Computed values

PBEsol run on InAl3N4 (Pmm2) finished: V/N = 11.6 A^3/atom
PET-OMat-S (machine-learned potential) run on V2Sn (I4/mmm) finished: V/N = 16.0 A^3/atom
LDA run on Ta2AlC MAX phase finished: V/N = 13.8 A^3/atom
SevenNet-0 (machine-learned potential) run on ZrNb3O6 (R-3) finished: V/N = 14.5 A^3/atom
r2SCAN run on NaHTe (P21/m) finished: V/N = 24.0 A^3/atom
CHGNet 0.3.0+D3(BJ) (machine-learned potential) run on F (P63/m), at 4 GPa (remark: doubtful: it relaxed to a cell whose proportions differ from the given one's by over 8%) finished: V/N = 11.1 A^3/atom
PBEsol run on CaY2Pt3 (P4/mmm) finished: V/N = 20.6 A^3/atom
HSE06 run on La3As2S (P-3m1) finished: V/N = 28.1 A^3/atom
SevenNet-0 (machine-learned potential) run on NiPdAg4 (Pmmm) finished: V/N = 16.2 A^3/atom
HISS run on Hf2TaNbSiGe (C2/c) finished: V/N = 17.9 A^3/atom
MACE-MPA-0 (machine-learned potential) run on ScSbSe (P4/nmm), uniaxial strain ∥ [001]: +1.5% finished: V/N = 24.5 A^3/atom
MACE-MPA-0+D3(BJ) (machine-learned potential) run on magnesium orthosilicate (Mg2SiO4) (Fd-3m) finished: V/N = 9.5 A^3/atom; vs experimental value: volume = 9.36 Å³/atom (diffraction)